First-principles data

[r2SCAN] YTaO4 [I-4m2, No. 119] (remark: doubtful: it includes the strain energy of another functional's geometry): ΔE_f = -3.49 eV atom⁻¹ [experiment: YTaO4 (M' monoclinic, P2/c): formation enthalpy = -2067 kJ/mol (powder, 298 K, oxide melt solution calorimetry with literature oxide enthalpies)]
[PBE] Hf3Mn8Al [R3m, No. 160]: ΔE_f = -0.22 eV atom⁻¹
[PET-OMat-S (machine-learned potential)] In2AsSb [R3m]: ΔE_f = -0.15 eV atom⁻¹
[PBEsol] La4PdNiO8 [C2/m, No. 12] (remark: not the ground state; doubtful: it includes the strain energy of another functional's geometry): ΔE_f = -2.58 eV atom⁻¹
[PBE+D3(BJ)] WMoS3Te [P3m1, No. 156]: ΔE_f = -0.75 eV atom⁻¹
[PET-OMat-S (machine-learned potential)] Co2Ni2Cu [R-3m, No. 166]: ΔE_f = 0.05 eV atom⁻¹
[r2SCAN] CdZn4Te5 [I-4m2, No. 119] (remark: doubtful: it includes the strain energy of another functional's geometry): ΔE_f = -0.55 eV atom⁻¹
[PBE] H2HfMoO6 [R-3, No. 148]: ΔE_f = -1.82 eV atom⁻¹
[SevenNet-l3i5 (machine-learned potential)] Y3TaO7 [Cmmm, No. 65]: ΔE_f = -3.35 eV atom⁻¹
[MACE-MPA-0 (machine-learned potential)] ZnMnTe2 [C2/m, No. 12]: ΔE_f = -0.18 eV atom⁻¹
[SevenNet-l3i5 (machine-learned potential)] PtPbSi [F-43m, No. 216]: ΔE_f = -0.07 eV atom⁻¹
[PET-OMat-S (machine-learned potential)] TaSnSe4 [P-3m1] (remark: doubtful: it includes the strain energy of another functional's geometry): ΔE_f = -0.38 eV atom⁻¹
[PBEsol] Mg3Sb2 [P-3m1, No. 164]: ΔE_f = -0.38 eV atom⁻¹ [experiment: formation enthalpy = -68.1 kcal/mol]
[r2SCAN] Zn6SeTe5 [Cmmm]: ΔE_f = -0.26 eV atom⁻¹
[PET-OMat-S (machine-learned potential)] MgZnSSe [P3m1, No. 156]: ΔE_f = -1.03 eV atom⁻¹
[optB88-vdW] TiMoN2 [P-6m2, No. 187]: ΔE_f = -1.12 eV atom⁻¹